Simulation summary

crystal, symmetry, case, method, remark, result, expt.
TlCl, Pm-3m, -, BLYP, "of the electrons alone, at long wavelengths", optical refractive index 2.13; optical birefringence 0.000, refractive index = 2.25 (printed as n_e)
P-phase NaNbO₃, Pbcm, -, r2SCANh, -, formation energy per atom -2.75 eV per atom, formation enthalpy = -2.7277 eV/atom (298 K)
rock-salt AgCl, -, -, HSE06+D3, -, mean atomic volume 20.7 Å^3/atom, volume = 21.33 Å³/atom (diffraction)
CoP₃, Im3̄, -, rev-vdW-DF2, -, bulk elastic modulus 152 GPa, bulk modulus = 152 GPa (skutterudite)
TlGaTe₂, I4/mcm, -, vdW-DF3-opt2, -, longitudinal sound speed 2.60 km s⁻¹; shear-wave speed 1.49 km s⁻¹; Θ_D 156 K, Debye temperature = 155 K (TlSe type)
Laves phase CsBi₂, Fd3̄m, -, vdW-DF3-opt2, -, longitudinal sound speed 2.41 km s⁻¹; shear-wave speed 1.21 km s⁻¹; Θ_D 120 K, "Debye temperature = 123 K (single crystal, calorimetric, low-temperature specific heat)"
zinc-blende CdTe, F-43m, -, DFT-r2SCAN, -, formation energy per atom -0.57 eV per atom, formation enthalpy = -24 kcal/mol (300 K)
KF, Fm3̄m, -, "PET-OMAD, Reuss's bound at 300 K, on a structure that the potential relaxed and DFT didn't", -, bulk elastic modulus 27 GPa, "bulk modulus = 30.22 GPa (NaCl structure, ultrasonic)"
Tl₂CeP₂S₇, P2₁/c, -, AM05, it relaxed far from the starting structure, a 9.865 angstrom; unit-cell parameter b 6.694 angstrom; lattice parameter c 20.781 angstrom; beta 110.59 °, -
HfRh3, Pm-3m, -, AM05, -, longitudinal sound speed 5.54 km s⁻¹; shear-wave speed 3.07 km s⁻¹; Θ_D 412 K, "Debye temperature = 400 K (calorimetric, annealed 3 h at 1700 C)"
rock-salt CsF, Fm3̄m, on the r2SCAN structure, an optimally tuned hybrid with spin-orbit coupling, -, theoretical E_gap 9.74 eV, band gap = 10.0 eV
CsCl-type LuPd, -, -, "PET-OMATPES (a learned potential that was trained on r2SCAN), at its own relaxed structure and not DFT's", -, formation energy per atom -1.00 eV per atom, -